When double perovskite Cs2NaBiF6 is calculated with PBEsol+D3(BJ), the hole mass (harmonic mean over directions) is 5.464 m_e.

We ran DFT-PBEsol on Sr4MgTi3O10 (space group Cm) and found that its energy of formation is -2.97 eV/atom.

We ran EAM (force field) on Ti<sub>4</sub>CoAl<sub>7</sub> (space group Imm2) and found that its shear modulus (Hill average) is 29.21 GPa and its Young's modulus (Hill average) is 77.24 GPa.

We ran PET-OMat-S (machine-learned potential) on AuBi3 (space group P4/mmm) and found that its volume is 33.3 Å³/atom.

When lithium iodide (space group Fm-3m) ((001)-plane biaxial strain: -3%) is calculated with DFT (LDA), the calculated smallest direct gap is 4.614 eV. In the lab, unstrained LiI (Fm-3m) shows a band gap of 6.0 eV.

When CdZnO2 (space group Cm) (P1 order with 54% unlike pairs) is calculated with DFT (LDA) (remark: doubtful: it includes the strain energy of another functional's geometry), the energy relative to the Cm order with 58% unlike pairs is 6.177 meV/atom.

When NbO8Ti2W (space group Imm2, No. 44) is calculated with PET-MAD-S 1.6 (machine-learned potential), the volume is 11.0 Å³/atom.

We ran DFT-PBE on Sr<sub>3</sub>P<sub>4</sub> (space group Fdd2) and found that its hole mass (harmonic mean over directions) is 1.220 m_e.

When NiCdSn<sub>8</sub> (space group C222) is calculated with DFT-PBEsol, the density of states within about 0.2 eV of the Fermi level is 0.477 states/eV per atom.

When ordered Sn<sub>0.25</sub>Ge<sub>0.75</sub> (space group P3m1) is calculated with PBE+D3(BJ) (remark: doubtful), the density of states within about 0.2 eV of the Fermi level is 0.082 states/eV per atom.

We ran DFT-PBE on ordered Rb<sub>0.5</sub>Li<sub>0.5</sub>S (space group P3m1) and found that its hole mass (harmonic mean over directions) is 1.456 m_e.

We ran DFT (LDA) on IrRh2Co9 (space group P-62m) (+2.25% biaxial strain in the (0001) plane, other dimensions held) (remark: doubtful: the average over energy may be far from the value at the Fermi level itself, and can even change the other way) and found that its density of states within about 0.4 eV of the Fermi level is 1.288 states/eV per atom.

We ran DFT-PBEsol on Co6Pd (space group C2/m) (+2.4% biaxial strain in the (001) plane, other dimensions held) (remark: doubtful) and found that its energy relative to the unstrained cell is 19.13 meV/atom.

We ran SevenNet-l3i5 (machine-learned potential) on HgMnSi (space group F-43m) (remark: not the ground state; without LO-TO splitting) and found that its top optical phonon is 171 cm-1.

We ran optB86b-vdW on RuPdSi<sub>2</sub> (space group P2<sub>1</sub>) (remark: doubtful: it includes the strain energy of another functional's geometry) and found that its energy of formation is -0.53 eV/atom.

We ran DFT-PBEsol on Cu6Hg3As4S12 (space group R3) and found that its mean electron mass is 0.09 m_e.

We ran PET-OMAD-S (machine-learned potential) on ordered Nb<sub>0.5</sub>Ta<sub>0.5</sub>Al<sub>3</sub> (space group C2/m) and found that its energy of formation is -0.36 eV/atom.

When Li<sub>2</sub>H<sub>2</sub>OS (space group Pm) is calculated with DFT-PBEsol, the mean electron mass is 0.77 m_e.

We ran SevenNet-l3i5 (machine-learned potential) on ScYSi<sub>2</sub>O<sub>7</sub> (space group C2) (fixed ScInSi<sub>2</sub>O<sub>7</sub> cell) and found that its lowest optical phonon at the zone centre (negative if imaginary) is 119.9 cm⁻¹.

We ran DFT-PBE on Ni4GeSi3 (space group Pm) and found that its lattice constant a is 5.250 Å, its lattice constant b is 3.375 Å, its lattice constant c is 5.693 Å, its density is 6.449 g/cm³, its mean distance to the nearest neighbour is 2.304 Å and its β of the conventional cell is 90.05 °.

We ran GFN1-xTB (tight binding) on titanium dioxide(B) (ε_[010] = +2%, uniaxial) (remark: doubtful) and found that its hole mass (harmonic mean over directions) is 4.344 m_e. In the lab, unstrained TiO2 (anatase, I41/amd) shows a hole mass of 0.8 m_e (298 K).

We ran PET-OMAD-S (machine-learned potential) on In<sub>2</sub>GaAlN<sub>4</sub> (space group Cm) (ε_[100] = +0.75%, uniaxial) and found that its energy relative to the unstrained cell is 0.444 meV/atom and its uniaxial stress, positive in tension is 1.457 GPa.

When molybdenum phosphide (space group P-6m2) is calculated with LAK, the energy of formation is -0.64 eV/atom.

When BaSn<sub>3</sub>O<sub>4</sub> (space group Cm) (fixed PbSn<sub>3</sub>O<sub>4</sub> cell) is calculated with rev-vdW-DF2, the mean distance to the nearest neighbour is 2.187 Å and the mean distance from the Ba site to its 4 nearest neighbours is 2.545 Å.

We ran PBE0 on Sn<sub>3</sub>SSe<sub>5</sub> (space group P3m1) and found that its calculated smallest direct gap is 2.167 eV. As measured, Sn3SSe5 (alloy, P-3m1) has an optical gap of 1.41 eV (300 K, piezoreflectance).

When wurtzite magnesium telluride ((0001)-plane biaxial strain: -1.5%) is calculated with HSE06@PBE, the calculated band gap is 3.29 eV. Experiment gives unstrained MgTe (β, wurtzite, P63mc) a band gap of 3.49 eV (direct).

We ran DFT-PBEsol on LiScSTe (space group Pmm2) ((001)-plane biaxial strain: -3%) and found that its calculated band gap is 0.00 eV.

When La<sub>2</sub>Ni<sub>8</sub>ZnGa (space group P-6m2) is calculated with DFT-r2SCAN, the energy of formation is -0.33 eV/atom.

When InGaSe2 (space group P4/mmm) is calculated with MACE-MPA-0 (machine-learned potential), the bulk modulus is 49 GPa.

We ran DFT-PBEsol on Co<sub>3</sub>Pd (space group Imm2) (ferromagnetic order) and found that its density of states within about 0.4 eV of the Fermi level is 1.009 states/eV per atom, its spin polarisation near the Fermi level is -69.17 % and its largest spin moment on one atom is 1.827 μB.

When ordered GaP<sub>0.8</sub>As<sub>0.2</sub> (space group R3m) (ε_[1-100] = +0.8%, uniaxial) is calculated with DFT-PBEsol (remark: doubtful), the mean electron mass is 0.19 m_e.

We ran GW (G0W0 from PBE) on Y<sub>3</sub>C<sub>2</sub>Br (space group P-3m1) ((0001)-plane biaxial strain: +1.5%) and found that its calculated band gap is 0.42 eV.